{"compound": "defect chalcopyrite Ga2HgS4", "method": "SCAN", "volume [Å³/atom]": 22.6, "measured": "volume = 22.21 Å³/atom (diffraction)"}
{"compound": "Heusler SnHfNi2", "method": "rVV10", "volume [Å³/atom]": 15.7, "measured": "volume = 15.19 Å³/atom (diffraction)"}
{"compound": "monoclinic NiP2", "space_group": "No. 15", "method": "BLYP", "volume [Å³/atom]": 16.1, "measured": "volume = 14.59 Å³/atom (diffraction)"}
{"compound": "VCuRb2S4", "space_group": "No. 70", "method": "r2SCAN", "volume [Å³/atom]": 27.1, "measured": "volume = 26.55 Å³/atom (293 K, diffraction)"}
{"compound": "delafossite GaAgO2", "space_group": "No. 166", "method": "HSEsol", "volume [Å³/atom]": 11.7, "measured": "GaAgO2 (Pna21): volume = 13.59 Å³/atom (293 K, diffraction)"}
{"compound": "D022 Al3Ti", "method": "vdW-DF2", "volume [Å³/atom]": 16.3}
{"compound": "Ni3TeO6", "space_group": "No. 146", "method": "r2SCAN+D4", "volume [Å³/atom]": 10.3, "measured": "volume = 10.34 Å³/atom (diffraction)"}
{"compound": "AlBr3", "space_group": "No. 14", "method": "revTPSS", "remark": "it relaxed far from the starting structure", "volume [Å³/atom]": 52.8, "measured": "volume = 34.16 Å³/atom (293 K, diffraction)"}
{"compound": "chiral clathrate Ba6Ge25", "method": "B3LYP", "volume [Å³/atom]": 27.6}
{"compound": "zircon-type VHoO4", "method": "LDA", "volume [Å³/atom]": 12.6, "measured": "volume = 12.98 Å³/atom (diffraction)"}
{"compound": "Na2CdGe2S6", "space_group": "Cc", "method": "rVV10", "volume [Å³/atom]": 24.4, "measured": "volume = 23.93 Å³/atom (293 K, diffraction)"}
{"compound": "ThSi", "space_group": "No. 62", "method": "r2SCANh", "volume [Å³/atom]": 24.4, "measured": "volume = 24.08 Å³/atom (diffraction)"}